Calculated properties

HLE17 gives D03 Fe3Ge a magnetic moment of 1.77 μB/atom. Experiment gives it a saturation moment per atom of 1.323 μB (saturation magnetisation).

DFT-r2SCAN predicts that monoclinic IrRhSi2 (P2_1/m) ((1+1) SL) has a density of 10.48 g/cm³, a mean distance to the nearest neighbour of 2.409 Å, a lattice constant a of 5.558 Å, a lattice constant b of 3.157 Å, a lattice constant c of 6.341 Å and a β of the conventional cell of 90.19 °.

DFT-r2SCAN gives orthorhombic V4MnCrAl2 (Pmmm) ((2+2) SL) a density of states within about 0.4 eV of the Fermi level of 1.003 states/eV per atom.

PET-OMat-S (machine-learned potential) gives rhombohedral Cu2SiGeAs2Te2 (R3m) ((1+1) SL) a shear modulus (Hill average) of 17.62 GPa, a Young's modulus (Hill average) of 47.97 GPa, an elastic constant C11 of 79.45 GPa, an elastic constant C12 of 54.53 GPa, an elastic constant C13 of 37.67 GPa and an elastic constant C33 of 100.0 GPa.

DFT-PBEsol gives monoclinic Ta2Te2Se3S3 (C2) ((2+2) SL) a mean distance from Se to its 3 nearest neighbours of 2.659 Å and a mean distance from S to its 3 nearest neighbours of 2.560 Å.

DFT-r2SCAN gives Ti2ZnN MAX phase a formation energy of -1.16 eV/atom.

PET-OMat-S (machine-learned potential) predicts that tetragonal PrSCl (P4/nmm) has a formation energy of -2.19 eV/atom.

DFT-r2SCAN gives NaCl-type SrO a formation energy of -3.01 eV/atom. Experiment gives it a formation enthalpy of -141.2 kcal/mol (heat of oxidation per mole of metal).